TM gives NaInAs (C2/m) (remark: doubtful: it includes the strain energy of another functional's geometry) a formation energy of -0.3 eV per atom.
mBEEF gives TiMoCo (P3m1) (remark: doubtful: it includes the strain energy of another functional's geometry) a formation energy of 0.2 eV per atom.
PBEsol gives BaLa2CaS5 (I4/mcm) a formation energy of -2.1 eV per atom.
PBEsol gives FeTi2Ge2 (P4/mbm) a formation energy of -0.6 eV per atom.
r2SCAN gives CsMg2Pb2As3 (Pmmm) a formation energy of -0.4 eV per atom.
r2SCAN+rVV10 gives BiSb3As4Se4 (Cm) (remark: doubtful: it includes the strain energy of another functional's geometry) a formation energy of -0.1 eV per atom.
PBEsol gives PtGe3SSe3 (Cm) a formation energy of -0.2 eV per atom.
Measurements on LaSb2 (Cmce) find a formation enthalpy of -276 kJ/mol (300 K, direct-reaction isoperibol calorimetry). MACE-MPA-0 (machine-learned potential) gives LaSb2 (P4/nmm) a formation energy of -0.8 eV per atom.
HSE06 gives SrMnNiGe2 (F222) (F222 order) (remark: doubtful: it includes the strain energy of another functional's geometry) a formation energy of -0.4 eV per atom.
HSE06 predicts that CsSc5S8 (C2/m) (remark: doubtful: it includes the strain energy of another functional's geometry) has a formation energy of -2.1 eV per atom.
HSE06 gives CeAg3Sb2 (P-3m1) (remark: doubtful: it includes the strain energy of another functional's geometry) a formation energy of -0.6 eV per atom.
HSE06 predicts that TaWMo4RuIr (Pmm2) has a formation energy of -0.1 eV per atom.
MACE-MPA-0 (machine-learned potential) predicts that CdGa4O7 (C2/c) has a formation energy of -1.9 eV per atom.
SCAN gives CoPdNiSi6 (P3m1) (remark: doubtful: it includes the strain energy of another functional's geometry) a formation energy of -0.3 eV per atom.
SOGGA predicts that Au2Cu3 (Fdd2) has a formation energy of 0.0 eV per atom.
PBEsol gives ScV2O6 (C2/m) a formation energy of -2.7 eV per atom.
SevenNet-0 (machine-learned potential) gives Ca2AlGaN2 (P4mm) a formation energy of -0.8 eV per atom.
RPA@r2SCAN predicts that Ca2SeF2 (P-3m1) has a formation energy of -3.4 eV per atom.
SevenNet-l3i5 (machine-learned potential) gives MgZr2Pt9 (P4/mmm) a formation energy of -0.9 eV per atom.
PBEsol predicts that TiTaCo6 (Fm-3m) has a formation energy of -0.3 eV per atom.
PBEsol gives Co8Ru (I4/mmm) a formation energy of 0.1 eV per atom.
PBEsol gives NiAg3Cu4 (Pmm2) a formation energy of 0.1 eV per atom.
r2SCAN+SOC gives CaLaInSn (Amm2) a formation energy of -0.8 eV per atom.
HSE06 gives U2Hf (P6/mmm) a formation energy of 0.1 eV per atom.